Computed values

* RbGaGeCl<sub>6</sub> [P312, #149]: LDA volume 28 Å³/atom
* BaPtIrGe<sub>2</sub> [I-4m2, #119]: optPBE-vdW volume 22 Å³/atom
* HfTaNbC2 [Imm2]: MACE-MPA-0 (machine-learned potential) volume 14 Å³/atom
* TaZr<sub>2</sub>W<sub>2</sub>Mo [Amm2, #38]: HSE volume 18 Å³/atom
* beta-Al2TiO5 [Cmcm], -0.75% biaxial strain in the (100) plane: GGA-PBEsol volume 10 Å³/atom
* ilmenite-type MgGeO<sub>3</sub> [R-3, #148], -0.5% axial strain in the [0001] direction: GGA-PBEsol volume 10 Å³/atom; vs observed: unstrained MgGeO3 (R-3): volume 9.67 Å³/atom (diffraction)
* Ga8PAs6Sb [R3m]: PET-OMat-S (machine-learned potential) volume 24 Å³/atom
* IrSnTe<sub>4</sub> [C2/m, #12], +3% axial strain in the [001] direction: HSE volume 28 Å³/atom
* GeF4 [I-43m]: r²SCAN+D3(BJ) volume 15 Å³/atom; vs observed: volume 16.50 Å³/atom (diffraction)
* Cs<sub>2</sub>KNaOI<sub>2</sub> [Immm, #71], +1.2% (001) biaxial strain: PET-OMat-S (machine-learned potential) volume 40 Å³/atom
* WNi<sub>3</sub>Zn<sub>2</sub> [P4/mmm, #123]: HSE volume 12 Å³/atom
* Cu2ZrTe3 [C2/m], at 8 GPa: MACE-MPA-0 (machine-learned potential) volume 22 Å³/atom